Simulation summary

According to DFT (PBEsol), a (0001)-cut slab of Sb (antimony) (about 15 Å thick) has an average DOS within approximately ±0.2 eV of the Fermi level of 0.132 states/eV per atom.
According to DFT (PBE), Ag3Ge (P-6m2) (remark: doubtful) has an average v$_F$ of 11.00 10⁵ m/s.
According to r2SCAN meta-GGA, the (11$\bar{2}$0) face of CdSSeZn (R3m) (10.0 Å film) has a VBM depth below vacuum of 5.99 eV.
At the DFT (PBE) level, the (100) face of GeRh$_2$Si (Pmn2$_1$) (8.0 Å film) shows a mean nearest-neighbor separation of 2.403 Å, a height difference between the highest and lowest nuclei in the film of 6.469 Å and a shortest nearest-neighbor distance of 2.344 Å.
At the DFT (PBE) level, N replacing O (NO) (site 4 of 6) in Al$_3$InO$_6$ (Cm) (16.7% N) shows a computed largest E$_g$ near the Fermi energy of 2.924 eV and a computed HOMO-LUMO gap of 0.000 eV.
According to DFT (PBEsol), AgCuI$_2$ (P3m1) has a V/N of 29.5 Å³/atom.
At the HSE06@PBE level, a neutral W antisite on the Mo site (WMo) in MoO$_6$W (P4cc) (32-atom cell) (remark: doubtful: the cell's symmetry or starting geometry may have kept it from a lower structure) shows a computed largest E$_g$ near the Fermi energy of 2.419 eV and a computed HOMO-LUMO gap of 2.419 eV.
According to DFT-LDA, Ag replacing Zn (AgZn) (site 4 of 4) in Mg$_3$O$_8$Zn$_5$ (Cm) (1 in 10) (remark: doubtful: it includes the strain energy of another functional's geometry) has a substitutional energy of 4.13 eV.
At the DFT (PBEsol) level, InO$_4$ScZn (R3m) shows a V/N of 12.5 Å³/atom.
At the HSE06@PBE level, the (11-20) surface of GeSiC2 (R3m) (4.7 Å film, hydrogen-capped) shows a computed energy gap of 3.78 eV.
At the optB88-vdW level, I substituting for Te (site 1 of 5) in Hf4Se3Te5 (P3m1) (1 in 15) (remark: doubtful: the cell isn't fully relaxed) shows an average DOS within approximately ±0.4 eV of the Fermi level of 0.220 states/eV per atom.
According to DFT (PBEsol), the (0001) face of Fe$_2$S$_3$ (iron(III) sulfide) (R$\bar{3}$c) (6.9 Å film) (remark: doubtful) has an average DOS within approximately ±0.2 eV of the Fermi level of 1.247 states/eV per atom.
At the DFT (PBEsol) level, the (100) face of Cu$_2$GeTe$_3$ (copper germanium telluride) (Imm2) (8.5 Å film) shows a mean nearest-neighbor separation of 2.531 Å, a height difference between the highest and lowest nuclei in the film of 6.945 Å and a shortest nearest-neighbor distance of 2.487 Å.
According to LDA (VWN), a (010)-cut slab of TiSi (titanium monosilicide) (about 13 Å thick) has an average DOS within approximately ±0.2 eV of the Fermi level of 0.689 states/eV per atom.
According to vdW-DF-cx, the (110) face of beta-yttrium disilicate (C2/m) (10.8 Å film) has an electron affinity (EA) of 1.87 eV.
At the DFT (PBE) level, the (001) face of B11 CuTi (11.8 Å film) shows a work function Φ of 4.14 eV.
At the PBE0@PBE level, the (11$\bar{2}$0) face of NaSbTe$_2$ (R$\bar{3}$m) (10.9 Å film) shows a computed energy gap of 1.56 eV. Experimentally, bulk NaSbTe2 (alloy, Fm-3m) has a band gap of 0.47 eV.
According to DFT (PBE), LuNbO$_4$ (lutetium niobate) (P2$_1$) has a formation energy per atom of -3.07 eV per atom.
According to rSCAN, a (001)-cut slab of AlN (aluminum nitride) (about 8 Å thick, with Sc for the outermost Al) has an electron affinity (EA) of 1.75 eV.
At the DFT (PBEsol) level, Sb replacing Pt (SbPt) in PtSeTe (P3m1) (11.1% Sb) shows an a of 3.934 Å, a lattice parameter c of 5.019 Å, an average nearest-neighbor distance at the 6-coordinate dopant site of 2.832 Å and a relative change in volume per atom of 2.784 %.
According to HSE06@PBE, a neutral Sn vacancy in a sheet of SnS2 (36-atom cell) has a VBM depth below vacuum of 6.72 eV.
At the DFT (PBEsol) level, BRbSe$_3$ (P2$_1$/c) shows a V/N of 26.3 Å³/atom. As measured, it has a volume of 26.77 Å³/atom (diffraction).
According to DFT (PBEsol), the (001) face of Ge$_2$HfSi$_4$Ta$_2$ (C222) (6.7 Å film) has an average DOS within approximately ±0.2 eV of the Fermi level of 0.870 states/eV per atom.
According to PET-OMAD-S (machine-learned potential), the (11-20) surface of wurtzite InN (P63mc) (5.3 Å film) has a surface formation energy of 1.46 J/m^2.
At the PET-OMAD-S (machine-learned potential) level, C$_2$Ge$_3$Si$_5$ (I$\bar{4}$m2) shows a formation energy per atom of 0.25 eV per atom.
According to DFT-LDA, HfN$_5$Ti$_2$Zr$_2$ (C2/m) has an average DOS within approximately ±0.4 eV of the Fermi level of 0.375 states/eV per atom.
According to WC, the (100) face of AgCsF$_3$ (I4/mcm) (6.3 Å film) has an average DOS within approximately ±0.2 eV of the Fermi level of 0.199 states/eV per atom.
According to HSE06@PBE, a sheet of In2SeS (R3m) (2 layers) (remark: doubtful) has a VBM depth below vacuum of 6.46 eV.
At the DFT-LDA level, PbSe$_5$Sn$_4$ (I4/mmm) shows a compression modulus of 60 GPa.
At the DFT (PBEsol) level, a sheet of Na2ReI6 shows a formation energy per atom of -0.69 eV per atom.
At the DFT (PBEsol) level, the (110) surface of monoclinic Nb6C5 (C2/m) (9.0 Å film) shows a surface formation energy of 3.07 J/m^2.
According to rev-vdW-DF2, a sheet of Ta2SSe3 (Pm) (2 layers) has an average DOS within approximately ±0.2 eV of the Fermi level of 0.712 states/eV per atom.